DFT results

[r2SCAN] Ag2Y2Zn (Immm), no spin: E_f = -0.27 eV atom⁻¹
[r2SCAN+rVV10] L12 zirconium trialuminide: E_f = -0.50 eV atom⁻¹ [measured: ZrAl3 (D023 tetragonal (tI16), I4/mmm): formation enthalpy = -206.4 kJ/mol (298 K, solution calorimetry in liquid Al)]
[PBEsol against the same mixture relaxed again] TiW3 (Fm-3m), compare: mixture: PBEsol decomposition energy ΔE_decomp (compound minus competing-phase mixture) = 24 meV/atom
[r2SCAN+U] Ni5O8(01-15) slab (R-3m) (remark: may be polar): surface formation energy = 1.19 J m-2